r²SCAN predicts that Cu(Ge) (site 3 of 3) in triclinic CaGe2O5 (on 1 of 8 sublattice sites) has a net spin magnetic moment per cell of 3 Bohr magnetons and a maximum local spin moment of 1.010 Bohr magnetons.

r²SCAN predicts that the (10-10) surface plane of Cu2Al (P-3m1, trigonal) (film thickness 3.6 Å) has a theoretical energy gap of 0.00 eV.

GGA-PBEsol predicts that neutral v(Zn) (site 1 of 3) in Zr2Zn3Ga3 (Pmmm, orthorhombic) (relative to the pure elements, supercell of 32 atoms) has an E_form of 1.71 eV.

HSE gives Lu2AlNbO7 (Cm, monoclinic) a theoretical largest energy gap near the Fermi level of 5.867 eV and a theoretical E_LUMO − E_HOMO of 5.867 eV.

SG4 predicts that SrHf3As4 (P63/mmc, hexagonal) has a density of states within about 0.4 eV of the Fermi energy of 0.360 states/eV per atom.

HSE gives CdTe (Pbca) a cell volume per atom of 37.3 Å³/atom. As measured, CdTe (F-43m) has a volume of 34.01 Å³/atom (diffraction).

vdW-DF2 predicts that neutral H(i) in Ir2RhGa4 (I4/mmm, tetragonal) (supercell of 28 atoms) has a density of states within about 0.4 eV of the Fermi energy of 0.426 states/eV per atom.

HSE predicts that a neutral H interstitial in Al2NP (Pmn21) (32-atom cell, from the pure elements) (remark: doubtful: it includes the strain energy of another functional's geometry) has an E_form of 0.70 eV.

MS-B86bl gives YNi2SiP (I4mm, tetragonal) a density of states within about 0.2 eV of the Fermi energy of 0.404 states/eV per atom.

HSE gives the (110) surface plane of NbPtSi (Pnma, orthorhombic) (film thickness 4.9 Å) a density of states within about 0.2 eV of the Fermi energy of 0.333 states/eV per atom.

GGA-PBEsol gives Rb(Ba) in Ruddlesden-Popper Ba2SnO4 (I4/mmm, tetragonal) (on 1 of 10 sublattice sites) a net spin magnetic moment per cell of 1 Bohr magnetons and a maximum local spin moment of 0.105 Bohr magnetons.

r²SCAN predicts that SrLa3Zn2 (P4/mmm, tetragonal) has a density of states within about 0.4 eV of the Fermi energy of 1.088 states/eV per atom.